PBEsol run on TiPtSi (001) in Pnma, 7.3 Å thick film finished: E_surf = 2.52 J/m^2
r2SCAN+D3(BJ) run on B1 LiCl finished: calculated band gap Eg = 7.60 eV [measured: band gap 9.4 eV]
PBEsol run on w-BN in P63mc, (10-10) surface, 13.3 Å film finished: E_vac − E_VBM = 6.50 eV
WC run on fcc Ni (001), 8.7 Å thick film (remark: doubtful: it includes the strain energy of another functional's geometry) finished: E_surf = 2.62 J/m^2 [measured: Ni (Fm-3m): mean surface energy 2.28 J/m² (crystal-vapor)]
PBE+D3(BJ) run on In2GaSe3 in Cm finished: volume = 27.6 A^3/atom
PBEsol run on GeSiO4 in P21 finished: length of lattice vector a = 4.975 Å, unit-cell edge length b = 5.012 Å, lattice parameter c = 7.020 Å, density = 3.125 g/cm3, average nearest-neighbor distance ⟨dNN⟩ = 1.678 Å, conventional-cell β = 90.22 °
HSE06@PBE run on Cd2HgZnS4 in P3m1 finished: calculated widest DOS gap near the Fermi level EF = 1.549 eV, calculated occupied-unoccupied gap = 1.549 eV
LDA run on WTe2, 2D sheet finished: CBM depth below vacuum = 3.71 eV
PBE run on In4PAsSb2 in R3m, V(P)^{×}, supercell size: 32 atoms, reference: pure elements (remark: doubtful: it includes the strain energy of another functional's geometry) finished: formation energy = 1.19 eV
PBE run on ε-FeSi-type NiSi finished: density of states N(E) averaged over approximately EF ± 0.4 eV = 0.359 states/eV per atom
PBE+D3(BJ) run on InSb2Se4Br in C2/m, 2D sheet, 1-layer slab finished: CBM depth below vacuum = 4.40 eV
r2SCAN+rVV10 run on NbWSe4 in Pmmn, neutral Li interstitial, 24-atom cell, from the pure elements (remark: doubtful: it includes the strain energy of another functional's geometry) finished: formation energy = -1.76 eV
LDA run on Hf3Zr2N5 in Immm, (010) surface, 9.0 Å film (remark: doubtful: it includes the strain energy of another functional's geometry) finished: E_surf = 2.04 J/m^2
LDA run on CdPb in R-3m, (11-20) surface, 10.1 Å film finished: density of states N(E) averaged over approximately EF ± 0.2 eV = 0.529 states/eV per atom
PBEsol run on TaWMoRu in F-43m, Pt(Ru), 1 of 8 replaced finished: density of states N(E) averaged over approximately EF ± 0.4 eV = 0.785 states/eV per atom
LDA run on TaSe2 in P63/mmc, 2D sheet, 2 layers thick finished: density of states N(E) averaged over approximately EF ± 0.2 eV = 0.801 states/eV per atom